Computed values

Q: What does PET-OMat-S+D3(BJ) (machine-learned potential) give for trigonal dimagnesium silicate (Mg2SiO4) (#164) ((10-10) in-plane biaxial strain of -1.5%)?
A: The volume is 10 Å³ per atom.
In experiments on unstrained Mg2SiO4 (Pnma), the volume is 10.34 Å³/atom (296 K, diffraction).

Q: What does EAM (force field) give for PtCuAl3 (P3m1) (+2% biaxial strain in the (0001) plane)?
A: The volume is 16 Å³ per atom.

Task: estimate the PBEsol result for tetragonal scandium orthoniobate (ScNbO4) (#115).
Answer: volume 10 Å³ per atom

Q: What does PBE give for hexagonal LiBaBi (#189) (+2% strain applied along the [0001] axis)?
A: The volume is 35 Å³ per atom.

Task: estimate the r2SCAN result for monoclinic SiGe3O8 (#5) (-1% strain applied along the [010] axis).
Answer: volume 14 Å³ per atom

Q: What does CHGNet 0.3.0+D3(BJ) (machine-learned potential) give for β-vanadia (#11) (remark: doubtful: it relaxed to a cell whose proportions differ from the given one's by over 8%)?
A: The volume is 11 Å³ per atom.
Experimentally, V2O5 (Pmmn) has a volume of 12.65 Å³/atom (diffraction).

Q: What does PET-OMAD-S (machine-learned potential) give for ZrTiN2 (R-3m) (-1.2% uniaxial strain along [11-20])?
A: The volume is 10 Å³ per atom.

Task: estimate the PBE+D3(BJ) result for rhombohedral Sb2Se2Te (#166) ((0001) in-plane biaxial strain of -2%).
Answer: volume 27 Å³ per atom
As measured, unstrained Sb2Se2Te (R3m) has a volume of 28.79 Å³/atom (diffraction).